{"formula": "Cu2C", "sg": "Fm-3m, cubic", "xc": "DFT (r2SCAN)", "volume [Å³/atom]": 10.0}
{"formula": "In2Zn3Te2", "sg": "R-3m, rhombohedral", "xc": "DFT (r2SCAN)", "volume [Å³/atom]": 22.5}
{"formula": "Sn4CoMnCr6", "sg": "I4mm, tetragonal", "xc": "DFT-LDA", "volume [Å³/atom]": 13.5}
{"formula": "Hg3BiClI2", "sg": "Pm", "xc": "DFT (PBEsol)", "volume [Å³/atom]": 36.5}
{"formula": "SnMoW", "sg": "I4/mmm, tetragonal", "case": "(001) plane strained biaxially by +1%", "xc": "DFT (r2SCAN)", "volume [Å³/atom]": 18.9}
{"formula": "CuAgTi2", "sg": "P4mm, tetragonal", "xc": "DFT-LDA", "volume [Å³/atom]": 14.6}
{"formula": "NiPt2Ba", "sg": "R-3m, rhombohedral", "xc": "DFT (r2SCAN)", "volume [Å³/atom]": 23.1}
{"formula": "RhSrGeSi2", "sg": "I4mm, tetragonal", "xc": "LDA+SOC", "volume [Å³/atom]": 18.1}
{"formula": "SiC", "sg": "Imm2", "case": "-1.5% biaxial strain in the (001) plane", "xc": "DFT-LDA", "volume [Å³/atom]": 10.9, "lab value": "unstrained SiC (R3m): volume = 10.36 Å³/atom (diffraction)"}
{"formula": "Pb3SrNb2O9", "sg": "P-3m1", "xc": "DFT-LDA", "volume [Å³/atom]": 15.0}
{"formula": "GeO2", "sg": "Ima2", "case": "-1% uniaxial strain along [100]", "xc": "DFT (PBEsol)", "volume [Å³/atom]": 19.3, "lab value": "unstrained GeO2 (P42/mnm): volume = 9.20 Å³/atom (diffraction)"}
{"formula": "CrMo3", "sg": "Immm, orthorhombic", "case": "(001) plane strained biaxially by +2%", "xc": "DFT (r2SCAN)", "volume [Å³/atom]": 15.0}
{"formula": "CuIr2Y2", "sg": "Immm, orthorhombic", "xc": "HSEsol", "volume [Å³/atom]": 19.0}
{"formula": "silver tetracyanoborate", "sg": "P-43m, cubic", "xc": "DFT (r2SCAN)", "volume [Å³/atom]": 18.9}
{"formula": "AlMnSi", "sg": "I4mm, tetragonal", "xc": "hybrid DFT (HSE06)", "volume [Å³/atom]": 11.7}
{"formula": "PbAg2BeO4", "sg": "I-4, tetragonal", "xc": "MACE-MPA-0 (machine-learned potential)", "volume [Å³/atom]": 14.1}
{"formula": "LiLu2NbO6", "sg": "R3", "xc": "DFT (r2SCAN)", "volume [Å³/atom]": 12.6}
{"formula": "Ta8AlGaGe2", "sg": "P422", "case": "-1.2% biaxial strain in the (001) plane", "xc": "DFT (PBEsol)", "volume [Å³/atom]": 16.3}
{"formula": "ordered Cd0.5Hg0.25Zn0.25Se", "sg": "P3m1, trigonal", "xc": "DFT (PBEsol)", "volume [Å³/atom]": 26.8}
{"formula": "yttrium niobate", "sg": "P2/c, monoclinic", "xc": "DFT (r2SCAN)", "volume [Å³/atom]": 12.2, "lab value": "YNbO4 (C2/c): volume = 12.36 Å³/atom (diffraction)"}
{"formula": "Rb4HClBr2", "sg": "P2/m", "xc": "hybrid DFT (HSE06)", "volume [Å³/atom]": 37.7}
{"formula": "Al2GaN3", "sg": "I4/mmm, tetragonal", "case": "(001) plane strained biaxially by -1.6%", "xc": "DFT (PBEsol)", "volume [Å³/atom]": 8.5}
{"formula": "In4AlAs5", "sg": "I-4", "xc": "PBE0", "volume [Å³/atom]": 27.1}
{"formula": "Al2MgSe4", "sg": "R-3m, rhombohedral", "xc": "PET-MAD-S 1.6+D3(BJ) (machine-learned potential)", "volume [Å³/atom]": 23.6}
{"formula": "Nb2NiAl3", "sg": "P63/mmc", "xc": "DFT-LDA", "volume [Å³/atom]": 14.3}
{"formula": "YSi", "sg": "P21/m", "xc": "DFT (PBEsol)", "volume [Å³/atom]": 21.1}
{"formula": "Mo3CrZrHf", "sg": "R3m, rhombohedral", "xc": "DFT (PBEsol)", "volume [Å³/atom]": 16.9}
{"formula": "VTiHfN3", "sg": "P3m1, trigonal", "case": "(0001) plane strained biaxially by +0.8%", "xc": "PET-OMat-S (machine-learned potential)", "volume [Å³/atom]": 10.2}
{"formula": "ordered InP0.25As0.25Sb0.5", "sg": "R3m, rhombohedral", "case": "P = 1 GPa", "xc": "r2SCAN+rVV10+SOC", "volume [Å³/atom]": 30.1}
{"formula": "ordered Ba0.5Sr0.5SeO3", "sg": "R-3, rhombohedral", "case": "uniaxial [1-100] strain of +0.5%", "xc": "DFT (r2SCAN)", "volume [Å³/atom]": 18.0}
{"formula": "InMnAgTe3", "sg": "P1, triclinic", "xc": "DFT (r2SCAN)", "volume [Å³/atom]": 33.2}
{"formula": "CoAsO4", "sg": "C2/m, monoclinic", "case": "(100) plane strained biaxially by +1.2%", "xc": "rVV10", "volume [Å³/atom]": 10.9}